Computed values

Calculations on Ag1 Bi1 P2 Se6 [No. 148] with vdW-DF3-opt2 yield a volume of 25.3 Å³ per atom. Experiment gives Ag1 Bi1 P2 Se6 (R-3) a volume of 25.30 Å³/atom (293 K, diffraction). With optB88-vdW, we obtain for Pd2Ga [Pnma] a volume of 15.1 Å³ per atom. In the lab, it shows a volume of 14.54 Å³/atom (diffraction).